First-principles data

* iron(III) niobate (space group F222, No. 22): r2SCAN largest spin moment on one atom 3.831 μB
* MnCoF4 (space group Cmm2): LDA+U largest spin moment on one atom 4.637 μB
* monoclinic sodium nickel oxide: HSE06 largest spin moment on one atom 0.884 μB; vs measured: ordered moment 1 μB (monoclinic Jahn-Teller distorted layered structure, powder, for Ni, neutron diffraction)
* copper chromium disulfide(11-20) (space group R3m, No. 160), d_slab = 6.9 Å: PBEsol largest spin moment on one atom 2.673 μB
* tetragonal PbVO₃: HSE06 largest spin moment on one atom 0.718 μB
* VCrO2Cl2, sheet: RPBE+U largest spin moment on one atom 3.106 μB
* Al2TaNbO8 (space group Pnc2), W substituting for Ta, 1 in 4: PBE (remark: doubtful: differences from other cells or methods may come from unequal k-meshes, smearings or other settings) largest spin moment on one atom 0.312 μB
* BST50 (space group Cm, No. 8), P_O defect (site 3 of 4), doped with 16.7% phosphorus: r²SCANh largest spin moment on one atom 0.375 μB
* Mg₃MnO₄ (space group Pm-3m, No. 221): LDA largest spin moment on one atom 4.584 μB
* HfVO₄(001) (space group P2₁/c, No. 14), d_slab = 5.1 Å: PBEsol largest spin moment on one atom 0.640 μB
* Li₃MnO₂F₂ (space group Cmmm, No. 65): PW91 largest spin moment on one atom 3.444 μB
* Sr₂HfTiO₆ (space group I4/m, No. 87), V_Sr⁰ defect, simulation box of 40 atoms: r2SCAN largest spin moment on one atom 0.104 μB
* Pr₂TiAlO₆ (space group R-3, No. 148): HSE03 largest spin moment on one atom 1.918 μB
* NaTmO₂(001) (space group I4₁/amd, No. 141), d_slab = 7.7 Å: PBE largest spin moment on one atom 1.781 μB
* β-manganese pyrovanadate: r²SCAN+rVV10 (remark: not the ground state) largest spin moment on one atom 3.942 μB; vs measured: Mn2V2O7 (alpha, triclinic, P-1): ordered moment 5.19 μB (single crystal, for Mn, 4 K, single-crystal neutron diffraction refinement)
* KMnS₂(001) (space group C2/c, No. 15), d_slab = 4.9 Å: PBE largest spin moment on one atom 3.345 μB